DFT results

MnNi5Fe2 (I4/mmm, No. 139) was studied in GGA-PBEsol, where its volume equals 11 Å^3/atom.
TaCo6Cu (P4/mmm, No. 123) (uniaxial [001] strain of +2%) was studied in MACE-MPA-0 (machine-learned potential), where its volume equals 12 Å^3/atom.
Within GGA-PBEsol, Ca2FeO3 (Immm) is found to have a volume of 12 Å^3/atom.
Within PET-OMat-S (machine-learned potential), Sr3Zn6Ga3PbGe2 (Fmm2) is found to have a volume of 22 Å^3/atom.
CBrN (Imm2) was studied in DFT-LDA, where its volume equals 22 Å^3/atom.
Y4SeO2 (R-3m, No. 166) was studied in GGA-PBEsol, where its volume equals 19 Å^3/atom.
C4H12Br2CuN20 (P4nc, No. 104) was studied in r²SCAN+D3(BJ)-ATM, where its volume equals 11 Å^3/atom.
Within PET-MAD-S 1.6 (machine-learned potential), Pd4Ag5 (Immm, No. 71) is found to have a volume of 16 Å^3/atom.
Experimentally, CS14 (R-3m) has a volume of 25.30 Å³/atom (diffraction). Within optB88-vdW, CS14 (R-3m) is found to have a volume of 25 Å^3/atom.
Within GGA-PBEsol, Ba6NiMn (P-31c, No. 163) (remark: not the ground state) is found to have a volume of 46 Å^3/atom.
MgPb2ZnS4 (I-4, No. 82) was studied in PET-OMAD-S (machine-learned potential) (remark: doubtful: the cell's symmetry or starting geometry may have kept it from a lower structure), where its volume equals 26 Å^3/atom.
Within PBEsol+U, Li4NpO5 (I4/m, No. 87) is found to have a volume of 10 Å^3/atom.